Computed values

| Crystal | Space group | System | experiment | Functional | Remark | Result |
|---|---|---|---|---|---|---|
| orthorhombic SrIn<sub>3</sub>Sn | Cmcm | - | - | r2SCAN meta-GGA | - | interband ε2 (0.5 eV) 34; interband ε2 (0.75 eV) 27; interband ε2 (1 eV) 22; interband ε2 (1.25 eV) 24; interband ε2 (1.5 eV) 25; interband ε2 (2 eV) 28 |
| tetragonal SrRuIrGa<sub>2</sub> | I-4m2 | 193Ir Mössbauer effect | - | r2SCAN meta-GGA | - | isomer shift against Ir metal (Ir) -0.13 mm/s |
| orthorhombic BaNd<sub>2</sub>CoO<sub>5</sub> | Immm | - | ordered moment = 3.08 μB (for Co, 1.5 K, neutron powder diffraction) | HSE06 hybrid DFT | 4f moments left out | sizes of the largest moments within atomic spheres (Co) 2.50 μB |
| tetragonal BaPdAgGe<sub>2</sub> | I-4m2 | - | - | r2SCAN meta-GGA | - | nearest neighbours (Ge–Ge) 2.60 Å; nearest neighbours (Ag–Ge) 2.64 Å; nearest neighbours (Pd–Ge) 2.64 Å; nearest neighbours (Ba–Pd) 3.47 Å |